DFT results

Task: estimate the rVV10 result for 1T-VSe$_{2}$ ((0001) in-plane biaxial strain of -0.8%) (remark: without LO-TO splitting).
Answer: highest Γ-point phonon frequency 316 cm^-1

Q: What does SevenNet-l3i5 (machine-learned potential) give for SrAgIn2Ge (I4mm)?
A: The elastic constant C$_{44}$ is 8.34 GPa, the VRH Poisson's ratio is 0.402, the polycrystalline longitudinal elastic wave velocity v$_{l}$ is 2.982 km/s, the transverse wave speed c$_{T}$ in a polycrystalline solid is 1.208 km/s and the θ$_{D}$^el is 137.8 K.

Q: What does DFT-PBEsol give for orthorhombic Sr$_{2}$SnO$_{4}$ (Cmce) ((100) in-plane biaxial strain of -1%)?
A: The frequency of the lowest Γ-point optical mode (negative values denote imaginary frequencies) is -30.07 cm^-1.

Task: estimate the DFT-r2SCAN result for orthorhombic AlBP$_{2}$ (Pmn2$_{1}$) ([100] axis strained uniaxially by +0.75%) (remark: without LO-TO splitting).
Answer: highest Γ-point phonon frequency 683 cm^-1

Task: estimate the DFT-PBEsol result for tetragonal Y$_{2}$AuZn (P4/mmm).
Answer: elastic constant C$_{13}$ 58.30 GPa, elastic constant C$_{33}$ 115.2 GPa, elastic constant C$_{44}$ 42.90 GPa, VRH Poisson's ratio 0.298, polycrystalline longitudinal elastic wave velocity v$_{l}$ 3.941 km/s and transverse wave speed c$_{T}$ in a polycrystalline solid 2.114 km/s

Q: What does DFT-PBEsol give for tetragonal YRhPO (P4/nmm)?
A: The V/N is 15.1 Å³/atom.

Q: What does PET-OMat-S (machine-learned potential) give for monoclinic Y$_{4}$SiSeS$_{2}$ (P2/m)?
A: The Hill-averaged shear modulus G$_{H}$ is 45.90 GPa, the modulus of elasticity (Hill average) is 114.7 GPa, the VRH Poisson's ratio is 0.250, the polycrystalline longitudinal elastic wave velocity v$_{l}$ is 5.371 km/s, the transverse wave speed c$_{T}$ in a polycrystalline solid is 3.102 km/s and the θ$_{D}$^el is 360.9 K.

Q: What does DFT-PBEsol give for Ru2Ni (P-3m1)?
A: The elastic constant C$_{13}$ is 141.1 GPa, the elastic constant C$_{33}$ is 549.9 GPa, the elastic constant C$_{44}$ is 121.3 GPa, the polarization-averaged intraband plasma energy is 7.427 eV, the bare in-plane plasma frequency ω$_{p}$,ab is 8.022 eV and the intraband plasma energy for polarisation parallel to the c axis is 6.064 eV.

Task: estimate the DFT (LDA) result for TiPdIrAu (I-4m2).
Answer: density of states within about 0.2 eV of the Fermi energy 0.483 states/eV per atom and average Fermi velocity 4.323 10⁵ m/s

Task: estimate the PET-OMat-S+D3(BJ) (machine-learned potential) result for rhombohedral In$_{3}$Al$_{2}$P$_{3}$As$_{2}$ (R3m).
Answer: V/N 24.4 Å³/atom

Q: What does vdW-DF-cx give for hexagonal Ti (P6/mmm) ([1$\bar{1}$00] axis strained uniaxially by -1.2%)?
A: The calculated electronic band gap is 0.00 eV.
In the lab, unstrained Ti (P63/mmc) shows a band gap of 0 eV (a metal, no gap).

Task: estimate the r2SCAN+rVV10 result for trigonal HgZn$_{5}$S$_{6}$ (P3m1).
Answer: average electron effective mass 0.19 m_0

Task: estimate the TASK result for orthorhombic Pb$_{3}$SnSe$_{4}$ (Cmmm).
Answer: calculated electronic band gap 0.72 eV

Q: What does HSE06+D3(BJ) give for monoclinic Y$_{2}$In$_{2}$Se$_{5}$S (Cm)?
A: The V/N is 26.9 Å³/atom.

Task: estimate the DFT-PBEsol result for tetragonal HfPd$_{2}$Cu (I4/mmm) (remark: without LO-TO splitting).
Answer: highest Γ-point phonon frequency 201 cm^-1

Task: estimate the DFT-PBEsol result for ScCoC2 (Amm2).
Answer: density of states within about 0.2 eV of the Fermi energy 0.393 states/eV per atom, Hill-averaged shear modulus G$_{H}$ 105.9 GPa, modulus of elasticity (Hill average) 269.4 GPa, polarization-averaged intraband plasma energy 2.985 eV, ρ$_{0λ}$ averaged over transport directions 17.00 10⁻¹⁶ Ω m² and VRH Poisson's ratio 0.272